Calculated properties

Experiment gives unstrained KCrF3 (monoclinic perovskite (I112/m), C2/m) an ordered moment of 3.34 μB (for Cr, 10 K, neutron powder diffraction). With PBE, we obtain for KCrF3 (space group C2/m) (-2.4% biaxial strain in the (001) plane) a maximum local spin moment of 3.715 μB, an E_strain of 5.557 meV per atom and a direction-averaged in-plane stress σip (positive for tension) of -2.295 GPa.
With PBEsol, we obtain for perovskite RbMnF3 (space group Pm-3m) a maximum local spin moment of 4.109 μB.
Calculations on a sheet of VNbSe4 with PBE yield a maximum local spin moment of 1.712 μB.
Calculations on tetragonal EuNi2As2 (space group I4/mmm, #139) ((001) plane strained biaxially by +0.8%) with PBE yield a maximum local spin moment of 6.477 μB, an E_strain of 0.815 meV per atom and a direction-averaged in-plane stress σip (positive for tension) of 1.047 GPa.
Calculations on orthorhombic HfZrNiGe4 (space group Cmcm, #63) with PBE yield a maximum local spin moment of 0.000 μB.
In the lab, unstrained BiFeO3 (R3c) shows an ordered moment of 3.75 μB (for Fe). Calculations on BiFeO3 (space group R3c) (-1% biaxial strain in the (10-10) plane) with HSEsol yield a maximum local spin moment of 3.952 μB.
With r2SCAN, we obtain for Rb2K2Cr2O5 (space group P21/c) a maximum local spin moment of 2.900 μB.
With HSEsol, we obtain for orthorhombic HfMoTi2O8 (space group Cmm2, #35) a maximum local spin moment of 1.570 μB.
Calculations on monoclinic Cr2OF5 (space group C2, #5) with r2SCAN yield a maximum local spin moment of 2.670 μB.
Calculations on tetragonal LiFeVF6 (space group P4_2nm, #102) with r2SCAN yield a maximum local spin moment of 3.830 μB.
Measurements on MnPS3 (C2/m) find an ordered moment of 4.43 μB (monoclinic layered, antiferromagnetic, for Mn, neutron powder diffraction). With r2SCAN, we obtain for monoclinic MnPS3 (space group C2/m, #12) a maximum local spin moment of 4.388 μB.
With HSE06, we obtain for trigonal Pr2O3 (space group P-3m1, #164) ([0001] axis strained uniaxially by -1%) a maximum local spin moment of 1.892 μB.